Computed values

With optB88-vdW, we obtain for CdSiN2 (space group P3m1) (in the ZnSiN2 lattice) a theoretical bandgap of 0.25 eV.
Calculations on Na4H3F (space group Pm-3m) (+1% uniaxial strain along [110], other dimensions held) with rev-vdW-DF2 yield a theoretical bandgap of 3.95 eV.
Calculations on gallium mononitride (space group R-3m) with HSE06@PBE yield a theoretical bandgap of 1.74 eV. In the lab, GaN (cubic) shows a band gap of 3.28 eV (direct, extrapolated to 0 K).
With HSE06 hybrid DFT, we obtain for 33R-carborundum a theoretical bandgap of 2.92 eV. Experiment gives SiC (R3m) a band gap of 3.0 eV (33R).
With r2SCAN meta-GGA, we obtain for Ca3SiSe (space group Imma) a theoretical bandgap of 0.71 eV.
Calculations on Al2ScYN4 (space group Pmm2) with PBEsol0 yield a theoretical bandgap of 2.48 eV.
With r2SCAN meta-GGA, we obtain for In4AlBN6 (space group P3m1) a theoretical bandgap of 0.38 eV.
Calculations on NbBiSn2O6 (space group Pmm2) with DFT (PBEsol) yield a theoretical bandgap of 1.59 eV.
With HSE06@PBE, we obtain for a nanosheet of W2HfS3Se3 a theoretical bandgap of 0.78 eV.
With rVV10, we obtain for TaSi3C2Ge2 (space group P3m1) a theoretical bandgap of 0.00 eV.
Calculations on sodium metaniobate (space group Amm2) with r2SCAN meta-GGA yield a theoretical bandgap of 2.56 eV. In the lab, NaNbO3 (Pbcm) shows an optical gap of 3.5 eV (at an unstated temperature, by electron energy-loss spectroscopy, on a polycrystal).
With HSE06@PBE, we obtain for LiSbS3 (space group R3c) a theoretical bandgap of 1.00 eV.
Calculations on cubic perovskite CsCaBr3 (space group Pm-3m) (at 6 GPa) with HSE06 hybrid DFT yield a theoretical bandgap of 5.79 eV.
Calculations on Si2CGe (space group P3m1) with DFT (PBE) yield a theoretical bandgap of 0.00 eV.
Calculations on NiAs-type chromium(II) telluride (biaxially strained by +1% in the (0001) plane) with DFT (PBE) (remark: not the ground state) yield a theoretical bandgap of 0.00 eV. As measured, unstrained CrTe (B8_1 (NiAs type), P63/mmc) has a band gap of 0 eV (metallic, no gap).
With PBE+D3, we obtain for ordered HgS0.5Te0.5 (space group P3m1) a theoretical bandgap of 0.00 eV.